With r2SCAN+rVV10, we obtain for Zn<sub>2</sub>TeO<sub>3</sub>Cl<sub>2</sub> (space group Pccn, #56) a cell volume per atom of 19 Å3/atom. Experiment gives Zn2TeO3Cl2 (Pccn) a volume of 19.34 Å³/atom (123 K, diffraction).
Calculations on La2O2Se (space group P-3m1) with r2SCAN+rVV10 yield a ρ of 6.28 g/cm^3, an energy relative to competing phases of -113 meV per atom and a cohesive energy of 6.80 eV atom⁻¹.
With DFT-r2SCAN, we obtain for Sn<sub>2</sub>PdCa (space group Cmcm, #63) a solar-weighted absorptance of a planar surface of 44 %, a quasi-static Q<sub>LSPR</sub> (−ε<sub>1</sub>/ε<sub>2</sub>) at 633 nm of 0.00, a reflectance at 633 nm of 50 %, a visible light transmittance of a film 10 nm thick of 26 %, a polarization contrast in reflectance at 633 nm of 16 points and a red-green coordinate a* minus yellow-blue coordinate b* of 0.00.
With r2SCAN+rVV10, we obtain for TiMn<sub>2</sub>S<sub>6</sub> (space group P-3m1, #164) a largest principal effective mass of holes of 1.56 m_e, a splitting between the top two valence bands at the VBM of 0.27 eV, a smallest splitting between the lowest and next conduction bands near the conduction band minimum of 0.30 eV and a smallest energy separation to the next band among states near the valence band maximum of 0.00 eV.
Calculations on Hf<sub>2</sub>B<sub>2</sub>H (space group P-6m2, #187) with rev-vdW-DF2 yield a formation energy of -0.5 eV atom⁻¹.
With DFT-HSE06, we obtain for KAsSe2 (space group Ama2) a theoretical band gap of 2.5 eV.
Calculations on Hf<sub>2</sub>Si<sub>2</sub>SeS (space group P4mm, #99) with DFT-r2SCAN yield a formation energy of -1.2 eV atom⁻¹.
With r2SCAN+rVV10, we obtain for PtGeSe (space group Pca2<sub>1</sub>, #29) a CBM effective mass of 0.20 m_e.
Calculations on AlBeIr (space group P4/nmm, #129) with DFT-r2SCAN yield a formation energy of -0.6 eV atom⁻¹.
With DFT-r2SCAN, we obtain for Y<sub>3</sub>AsS<sub>2</sub> (space group I4/mmm, #139) a net spin moment of 0.0 μB per atom.
With DFT-r2SCAN, we obtain for NaBiF4 (space group P4/mmm) a theoretical band gap of 4.2 eV.
With DFT-PBEsol, we obtain for PdLiH (space group P4<sub>2</sub>/mmc, #131) a cell volume per atom of 10 Å3/atom.
Calculations on antiperovskite Pd<sub>3</sub>YB with DFT-r2SCAN yield a net spin moment of 0.0 μB per atom.
With DFT-r2SCAN, we obtain for RuMgSi (space group I4mm, #107) a ρ of 5.84 g/cm^3, an energy relative to competing phases of 43 meV per atom, a cohesive energy of 4.70 eV atom⁻¹ and a density of states at the Fermi level of 0.08 per eV per atom.
Calculations on WMo2Se4S2 (space group P3m1) with r2SCAN+D4 yield a ρ of 7.01 g/cm^3 and an energy relative to competing phases of 13 meV per atom.
With PET-OMAD, Reuss's bound at 300 K (on a structure that the potential relaxed and DFT didn't), we obtain for BeRb<sub>4</sub>P<sub>2</sub> (space group R-3m, #166) a Reuss bulk modulus at room temperature from a machine-learning interatomic potential of 14 GPa.